Benchmark for β-GaS (P63/mmc)

### Band gap
| source | value | notes |
|---|---|---|
| measured | 2.5 eV | - |
| measured | 2.55 eV | derivative of transmittance and reflectance spectra |
| measured | 2.53 eV | beta polytype, hexagonal, 300 K, photomodulated reflectance |
| measured | 2.62 eV | beta, hexagonal layered, single crystal, 10 K, optical transmission |
| GW (G0W0 from PBEsol) | 2.36 eV | calculated |
| HSE06 | 2.33 eV | calculated |
| PBE0 | 3.08 eV | calculated |
| GW (G0W0 from PBE) | 2.34 eV | calculated |
| mTASK, on the r²SCAN+rVV10 structure | 2.86 eV | calculated |
| PBE | 1.55 eV | calculated |
| LC-ωPBE | 7.12 eV | calculated |
| LDA | 1.38 eV | calculated |
| r²SCAN | 2.11 eV | calculated |
| revPBE | 1.64 eV | calculated |
| MS-B86bl | 1.92 eV | calculated |
| GW (G0W0 from r²SCAN) | 2.75 eV | calculated |
| sX-LDA | 1.88 eV | calculated |
| HSE06+D3 | 2.54 eV | calculated |

### Electronic dielectric constant
| source | value | notes |
|---|---|---|
| measured | 6.54 | beta, hexagonal layered, single crystal, in the basal plane, 300 K, refractive index dispersion from transmission and reflection |
| measured | 7.2 | in the basal plane, at 295 K, by far-infrared transmission, on a single crystal |
| HSE06+D3 | 5.89 | calculated |
| LDA | 6.78 | calculated |
| PBE+D3 | 6.49 | calculated |
| r²SCAN+D3 | 5.85 | calculated |
| r²SCAN and r²SCAN+rVV10 | 5.86 | calculated |
| PBE | 5.29 | calculated |
| r²SCANh | 5.35 | calculated |
| PBE0 | 4.89 | calculated |
| r²SCAN+rVV10 with independent particles and HSE06's gap | 6.17 | calculated |
| r²SCAN, on the r²SCAN+rVV10 structure | 5.86 | calculated |
| HSE06 | 5.7 | calculated |
| r²SCAN | 5.86 | calculated |
| r²SCAN+rVV10 | 5.88 | calculated |
| PBEsol | 6.2 | calculated |

### Direct gap
| source | value | notes |
|---|---|---|
| measured | 2.92 eV | smallest direct gap, modulated reflectance at room temperature |
| measured | 2.83 eV | smallest direct gap, single crystal, 298 K, E0 reflection peak at zone centre, possibly excitonic, same for both polarizations |
| PBE+D4 | 1.67 eV | calculated |
| GW (G0W0 from r²SCAN) | 3.13 eV | calculated |
| GW (G0W0 from HSE06) | 3.44 eV | calculated |
| OFR2 | 2.08 eV | calculated |
| SCAN | 2.25 eV | calculated |
| PBE | 1.65 eV | calculated |
| GW (G0W0 from PBEsol) | 2.64 eV | calculated |
| MS-B86bl | 2.15 eV | calculated |
| HSE06 with spin-orbit coupling, on the r²SCAN+rVV10 structure | 2.76 eV | calculated |
| PBEsol | 1.67 eV | calculated |
| HSE06 | 2.71 eV | calculated |
| r²SCANh | 2.65 eV | calculated |
| HSE06+D3(BJ) | 2.77 eV | calculated |
| r²SCAN | 2.31 eV | calculated |

### Bulk modulus
| source | value | notes |
|---|---|---|
| measured | 37 GPa | - |
| LAK, Reuss's bound, as under hydrostatic pressure | 40.8 GPa | calculated |
| r²SCANh | 26 GPa | calculated |
| r²SCAN+D3 | 36.1 GPa | calculated |
| PBEsol | 21.8 GPa | calculated |
| vdW-DF-cx, Reuss's bound, as under hydrostatic pressure | 25.7 GPa | calculated |
| r²SCANh, Reuss's bound, as under hydrostatic pressure | 14.4 GPa | calculated |
| r²SCAN | 24.4 GPa | calculated |
| HSEsol, Reuss's bound, as under hydrostatic pressure | 9.54 GPa | calculated |
| LDA | 37.67 GPa | calculated |
| PBE0 | 16.2 GPa | calculated |
| r²SCAN+rVV10, Reuss's bound, as under hydrostatic pressure | 29.4 GPa | calculated |
| HSE06+D3, Reuss's bound, as under hydrostatic pressure | 36.2 GPa | calculated |
| revPBE+D3, Reuss's bound, as under hydrostatic pressure | 38.5 GPa | calculated |
| vdW-DF-cx | 32.3 GPa | calculated |

### Debye temperature
| source | value | notes |
|---|---|---|
| measured | 215 K | hexagonal |
| HSE06+D3 | 301 K | calculated |
| optB88-vdW | 256 K | calculated |
| PBEsol | 171 K | calculated |
| r²SCAN+D3 | 258 K | calculated |
| rVV10 | 261 K | calculated |
| MS2 | 98.5 K | calculated |
| PBE+D3 | 255 K | calculated |
| optB86b-vdW | 258 K | calculated |
| PBE0 | 206 K | calculated |
| r²SCAN0 | 252 K | calculated |
| HSEsol | 239 K | calculated |
| LDA | 256 K | calculated |
| r²SCAN | 193 K | calculated |
| r²SCANh | 250 K | calculated |

### C11
| source | value | notes |
|---|---|---|
| measured | 157 GPa | β, single crystal, Brillouin scattering |
| PBEsol | 110 GPa | calculated |
| r²SCAN | 117 GPa | calculated |
| OFR2 | 115 GPa | calculated |
| rev-vdW-DF2 | 109 GPa | calculated |
| LAK | 122 GPa | calculated |
| optB88-vdW | 107 GPa | calculated |
| PBE+D3(BJ) | 109.9 GPa | calculated |
| optB86b-vdW | 110 GPa | calculated |
| revPBE+D3 | 114 GPa | calculated |
| PBE0 | 108 GPa | calculated |
| PBE+D3 | 111 GPa | calculated |
| r²SCAN0 | 124 GPa | calculated |
| LDA | 123 GPa | calculated |
| r²SCANh | 120 GPa | calculated |

### Formation energy
| source | value | notes |
|---|---|---|
| measured | -46.4 kcal/mol, or -1.01 eV/atom | formation enthalpy, 298 K, combustion calorimetry |
| measured | -209.3 kJ/mol, or -1.085 eV/atom | formation enthalpy, 298 K |
| measured | -210 kJ/mol, or -1.088 eV/atom | formation enthalpy, 298 K |
| measured | -209.2 kJ/mol, or -1.0841 eV/atom | formation enthalpy, 298 K |
| PBEsol | -0.661 eV/atom | calculated |
| PBE+D3(BJ) | -0.733 eV/atom | calculated |
| HSE06 | -0.76 eV/atom | calculated |
| LDA | -0.726 eV/atom | calculated |
| vdW-DF3-opt2 | -0.679 eV/atom | calculated |
| revPBE+D3 | -0.681 eV/atom | calculated |
| SevenNet-l3i5+D3(BJ) (machine-learned potential) | -0.728 eV/atom | calculated |
| r²SCAN+D3 | -0.779 eV/atom | calculated |
| rVV10 | -0.673 eV/atom | calculated |
| PBE0 | -0.773 eV/atom | calculated |
| r²SCAN-L | -0.756 eV/atom | calculated |
| PET-OMAD-S+D3(BJ) (machine-learned potential) | -0.736 eV/atom | calculated |
| PBE | -0.66 eV/atom | calculated |
| vdW-DF-cx | -0.672 eV/atom | calculated |

### Lattice thermal conductivity at 300 K
| source | value | notes |
|---|---|---|
| measured | 10 W/(m K) | thermal conductivity, single crystal, in the basal plane, 295 K, steady-state heat flow |
| PET-OMat-S+D3(BJ) (machine-learned potential) | 21.41 W/(m K) | calculated |
| r²SCAN+D3(BJ) | 26.38 W/(m K) | calculated |
| Boltzmann equation in r²SCAN+rVV10 | 28.22 W/(m K) | calculated |
| r²SCAN+rVV10 | 27 W/(m K) | calculated |
| rev-vdW-DF2 | 20.41 W/(m K) | calculated |
| rVV10 | 18.2 W/(m K) | calculated |
| Boltzmann equation in the hybrid HSE06+D3, by the Boltzmann equation in HSE06 | 27.17 W/(m K) | calculated |
| PET-MAD-S 1.6+D3(BJ) (machine-learned potential) | 24.83 W/(m K) | calculated |

### Highest zone-center phonon (calculated without LO-TO splitting)
| source | value | notes |
|---|---|---|
| measured | 359.9 cm⁻¹ | β, 298 K, A1g mode, Raman |
| measured | 357.6 cm⁻¹ | β, 298 K, A1g mode, Raman |
| HSE06+D3(BJ) | 376.6 cm⁻¹ | calculated |
| PBE+D3 | 365 cm⁻¹ | calculated |
| LDA | 375.5 cm⁻¹ | calculated |
| rev-vdW-DF2 | 354.3 cm⁻¹ | calculated |
| PET-OMAD-S+D3(BJ) (machine-learned potential) | 367.3 cm⁻¹ | calculated |
| rVV10 | 343.3 cm⁻¹ | calculated |
| optB88-vdW | 356.7 cm⁻¹ | calculated |
| r²SCAN | 362 cm⁻¹ | calculated |
| PBE+D3(BJ) | 359.5 cm⁻¹ | calculated |
| SevenNet-0+D3(BJ) (machine-learned potential) | 332.2 cm⁻¹ | calculated |
| r²SCAN+rVV10 | 366 cm⁻¹ | calculated |
| r²SCAN+D4 | 366.3 cm⁻¹ | calculated |
| sX-LDA | 373.2 cm⁻¹ | calculated |
| PET-OMat-S+D3(BJ) (machine-learned potential) | 356.7 cm⁻¹ | calculated |

### C12
| source | value | notes |
|---|---|---|
| measured | 33 GPa | - |
| measured | 33.2 GPa | β, single crystal, Brillouin scattering |
| r²SCANh | 30.5 GPa | calculated |
| PBE+D3 | 28.3 GPa | calculated |
| HSEsol | 29.9 GPa | calculated |
| MS2 | 27 GPa | calculated |
| LAK | 29 GPa | calculated |
| r²SCAN0 | 31.3 GPa | calculated |
| LDA | 32.5 GPa | calculated |
| r²SCAN | 29.4 GPa | calculated |
| r²SCAN+D4 | 32.1 GPa | calculated |
| PBEsol | 27.4 GPa | calculated |
| PBE0 | 25.7 GPa | calculated |
| vdW-DF3-opt2 | 28.8 GPa | calculated |
| OFR2 | 29.5 GPa | calculated |
| rev-vdW-DF2 | 28.16 GPa | calculated |